Crystal; Symmetry; System; Theory; Remark; Result; experiment
Ti₃V₂N₅; No. 166; +1% uniaxial strain along [0001]; PET-OMAD-S (machine-learned potential); -; "elastic strain energy 0.788 meV/atom; uniaxial stress (+ tensile, − compressive) 2.857 GPa"; -
TiSi₂O₆; No. 5; -; HSEsol; -; calculated band-gap energy 5.91 eV; -
InGa₃N₃As; No. 156; +2.4% uniaxial strain along [0001]; DFT (PBEsol); -; avg. transverse strain εT -0.659 %; -
Ni₃GeSi₂; No. 25; -; DFT (PBE); -; maximum distance from Ni to its first-shell neighbors 2.726 Å; -
wurtzite AlN; P63mc; -; GW (G0W0 from PBEsol); -; calculated band-gap energy 5.62 eV; band gap 6.2 eV (adamantine, 300 K)
Ti₂Cl₃Br₃; -; 2D slab; HSE06 hybrid DFT; doubtful; electron affinity χ 4.38 eV; -
antiperovskite Sr₃SnO; No. 221; -; DFT (PBE); -; V/N 27.8 Å³ per atom; -
ST12 Ge; -; +1.5% uniaxial strain along [110]; SCAN; -; calculated Eg (direct) 0.312 eV; -
CoPt₃Ni₂Cu₆; No. 25; -; EAM (force field); without LO-TO splitting; maximum zone-center phonon frequency (no LO-TO splitting) 286 cm-1; -
Zr₂Ti₂CN₃; No. 166; -0.75% biaxial strain in the (0001) plane; DFT (PBEsol); -; V/N 10.6 Å³ per atom; -
beta-Si₃N₄; No. 176; +2.4% uniaxial strain along [1-100], other dimensions held; DFT (PBEsol); doubtful; me* 0.50 m0; Si3N4 (amorphous): electron mass 0.5 m_e (film, approximate value)
NdOCl; No. 129; -; PET-OMat-S (machine-learned potential); -; V/N 18.9 Å³ per atom; volume 18.25 Å³/atom (diffraction)
W2MoS9; Cmmm; -; LAK; -; mean density of states in a window of roughly ±0.4 eV centred on EF 0.528 states/eV per atom; -
Pd₂GeSi; No. 99; +2.25% shear strain between [110] and [001]; r2SCAN meta-GGA; -; "mean density of states in a window of roughly ±0.2 eV centred on EF 0.227 states/eV per atom; average vF 7.832 10⁵ m/s; elastic strain energy 1.702 meV/atom; tangential stress 1.587 GPa"; -
C15 LaNi₂; -; +1.5% biaxial strain in the (111) plane; DFT (PBE); -; minimum optical phonon frequency ω_min at the Γ point (imaginary modes negative) 91.57 cm-1; -
Sn₃SiC₄; No. 215; +0.8% biaxial strain in the (001) plane; SevenNet-l3i5 (machine-learned potential); -; "elastic strain energy 1.087 meV/atom; average in-plane normal stress (+ tensile, − compressive) 1.470 GPa"; -
B2 CoFe; Pm-3m; at 6 GPa; rSCAN; -; magnetic moment per atom 2.39 μB/atom; CoFe (Pm-3m) at ambient pressure: saturation moment per atom 2.4 μB (nearly complete atomic order)
YInN2; R-3m; at 3 GPa; GW (G0W0 from PBE); -; calculated Eg (direct) 2.752 eV; -
Hg₄S₃Te; No. 121; Fmm2 order; revPBE; doubtful: it includes the strain energy of another functional's geometry; total-energy difference E − E(ordered P4̄m2) -0.261 meV/atom; -
WVSe₂Te₂; -; 2D slab, +6% uniaxial strain along a shortest lattice vector; PW91; -; mean density of states in a window of roughly ±0.2 eV centred on EF 0.561 states/eV per atom; -
HfZr₄N₅; No. 87; -; DFT (PBEsol); -; calculated band-gap energy 0.00 eV; -
GeC; -; 2D slab, +1.6% uniaxial strain along a shortest lattice vector, other dimensions held; PBE+D3; -; minimum optical phonon frequency ω_min at the Γ point (imaginary modes negative) 299.1 cm-1; -
CrFe2CoNi8; P4/mmm; -; revPBE; -; "mean density of states in a window of roughly ±0.4 eV centred on EF 1.008 states/eV per atom; spin polarisation in the vicinity of the Fermi level -14.13 %; maximum local spin moment 2.928 μ_B"; -
WN; No. 186; -; PET-MAD-S 1.6 (machine-learned potential); -; "elastic tensor component C44 58.06 GPa; Poisson's ratio νH in the Hill approximation 0.357; speed of sound (longitudinal, polycrystalline) 5.173 km s⁻¹; polycrystalline transverse sound velocity 2.438 km s⁻¹; Debye temperature ΘD from the average sound velocity 358.4 K"; -
TaNb₄N₅; No. 166; at 8 GPa; DFT (PBEsol); -; mean density of states in a window of roughly ±0.2 eV centred on EF 0.442 states/eV per atom; -
TiAl₂; No. 65; +1% uniaxial strain along [010]; r2SCAN meta-GGA; -; "mean density of states in a window of roughly ±0.2 eV centred on EF 0.404 states/eV per atom; elastic strain energy 0.944 meV/atom; uniaxial stress (+ tensile, − compressive) 1.949 GPa"; -
Ni6SnGeSi; P-6; -; MACE-MPA-0 (machine-learned potential); -; K0 144 GPa; -
Ge3Si2; R-3m; -; r2SCAN meta-GGA; -; V/N 21.7 Å³ per atom; -
Mo₂VReS₈; No. 25; +2% biaxial strain in the (010) plane; PBE+D3(BJ); -; V/N 17.2 Å³ per atom; -
Sr₂AlBiO₆; No. 225; at 6 GPa; HSE06@PBE; -; calculated band-gap energy 2.32 eV; -
ScFe₃Mn₃Sn₆; No. 183; +0.75% biaxial strain in the (0001) plane; DFT (PBE); -; V/N 17.6 Å³ per atom; -
YInAl₂N₄; No. 12; -; WC; doubtful: it includes the strain energy of another functional's geometry; ΔHf -0.94 eV atom⁻¹; -